Calculated properties

1. orthorhombic PTaO4 (space group #65): PBE volume per atom 11.4 A^3/atom
2. monoclinic Al3Sc2B3N8 (space group #6), at a pressure of 8 GPa: PBEsol volume per atom 9.1 A^3/atom
3. orthorhombic MnSiN2 (space group #33), -1% (010) biaxial strain: PBEsol volume per atom 10.3 A^3/atom [observed: unstrained MnSiN2 (Pna21): volume = 10.83 Å³/atom (diffraction)]
4. trigonal CuPtCo (space group #156), +3% (0001) biaxial strain: PET-OMat-S (machine-learned potential) volume per atom 13.6 A^3/atom
5. 2H β-GaSe: RPBE+D3 volume per atom 25.5 A^3/atom [observed: volume = 24.13 Å³/atom (diffraction)]
6. MoIr (space group Pm-3m): PBEsol volume per atom 15.1 A^3/atom [observed: MoIr (Pmma): volume = 14.64 Å³/atom (diffraction)]
7. W4SSe7 (space group Pm): PBE+D3(BJ) volume per atom 19.6 A^3/atom
8. tetragonal Mg2AgAu (space group #123): PBEsol volume per atom 17.4 A^3/atom
9. orthorhombic Sn2Pb2Ti2Zr (space group #69): PBE volume per atom 23.3 A^3/atom
10. W2V2S5Te3 (space group Cm), -2.4% biaxial strain in the (100) plane: PBE+D3(BJ) volume per atom 18.8 A^3/atom
11. tetragonal ordered HgSe0.5S0.5 (space group #115), -2.4% (100) biaxial strain: SevenNet-l3i5 (machine-learned potential) volume per atom 28.3 A^3/atom
12. tetragonal SnMgSeTe (space group #123), +1.5% axial strain in the [110] direction: LDA volume per atom 26.1 A^3/atom
13. orthorhombic Ni2CoMn (space group #47), -1.2% axial strain in the [100] direction: PET-OMat-S (machine-learned potential) volume per atom 11.3 A^3/atom
14. trigonal AlTi3N4 (space group #156): PET-OMAD-S (machine-learned potential) volume per atom 11.5 A^3/atom
15. monoclinic V2TiWO8 (space group #6): WC volume per atom 10.3 A^3/atom
16. orthorhombic Tl5Th3 (space group #63), +1% (001) biaxial strain: MACE-MPA-0 (machine-learned potential) volume per atom 29.0 A^3/atom
17. rhombohedral Mn2OS (space group #166), AFM, alternating (10-11) planes: PBEsol volume per atom 12.8 A^3/atom
18. MgNb2 (space group P63/mmc): PBEsol volume per atom 17.8 A^3/atom
19. hexagonal HgCaSb (space group #189): MACE-MPA-0 (machine-learned potential) volume per atom 28.8 A^3/atom
20. trigonal Al2BiLaO6 (space group #156), at a pressure of 2.5 GPa: PBE volume per atom 13.3 A^3/atom
21. YAP (AlYO3), +2% axial strain in the [001] direction: PBEsol volume per atom 10.2 A^3/atom [observed: unstrained AlYO3 (P63/mmc): volume = 12.34 Å³/atom (diffraction)]
22. rhombohedral Mo4W3 (space group #160), -0.75% axial strain in the [0001] direction: PBEsol volume per atom 15.5 A^3/atom
23. cubic perovskite CdCsF3 (space group #221): r2SCAN volume per atom 18.1 A^3/atom
24. B6N5P (space group Amm2): PBE+D3(BJ) volume per atom 10.0 A^3/atom
25. rhombohedral TaLi2AsO6 (space group #148): MACE-MPA-0 (machine-learned potential) volume per atom 10.0 A^3/atom
26. trigonal ordered CdS0.5Te0.5 (space group #156): MACE-MPA-0 (machine-learned potential) volume per atom 31.5 A^3/atom
27. rhombohedral MnLaO3 (space group #167), spin-unpolarized: PBEsol volume per atom 10.9 A^3/atom [observed: MnLaO3 (R-3c): volume = 11.60 Å³/atom (diffraction)]
28. BSb (space group F-43m): PBEsol volume per atom 17.8 A^3/atom
29. GaAs, -0.75% (110) biaxial strain: GFN1-xTB (tight binding) volume per atom 23.9 A^3/atom [observed: unstrained GaAs (F-43m): volume = 22.59 Å³/atom (diffraction)]
30. rhombohedral AlB5N6 (space group #155): PBE+D3(BJ) volume per atom 9.5 A^3/atom
31. tetragonal ordered AlAs0.5P0.5 (space group #115): PBE volume per atom 22.1 A^3/atom
32. tetragonal Ru2CaBaO6 (space group #123): PBE volume per atom 12.6 A^3/atom